Computed values

The (001) facet of tetragonal intermetallic MoNi2 in I4/mmm (5.4 Å thin film) was studied in LDA, where its work function equals 4.44 eV.
Within HSE06, the (101) facet of tetragonal intermetallic Sr4IrAu in P4/mmm (12.7 Å thin film) is found to have a work function of 2.60 eV.
Within PBEsol, the (110) surface of FeSi2 in Fm-3m (3.8 Å film) is found to have a work function of 4.78 eV. Measurements on FeSi2 (Cmce) find a work function of 4.7 eV (film, ultraviolet photoelectron spectroscopy).
The (100) facet of tetragonal iron nickel arsenide Fe2NiAs in I4/mmm (7.0 Å thin film) was studied in PBEsol, where its work function equals 4.52 eV.
The (110) facet of cubic intermetallic YAg2In in Fm-3m (4.9 Å thin film) was studied in r2SCAN, where its work function equals 3.75 eV.
The (100) facet of orthorhombic palladium sulfide Pd3S in Cmcm (11.0 Å thin film) was studied in r²SCAN+SOC, where its work function equals 4.15 eV.
Within HSE06, the (11-20) facet of trigonal C2Hf2NTa in P3m1 (8.0 Å thin film) is found to have a work function of 3.22 eV.
Within PBEsol, the (11-20) facet of rhombohedral intermetallic Sc2Zr3Zn2 in R3m (7.2 Å thin film) is found to have a work function of 3.89 eV.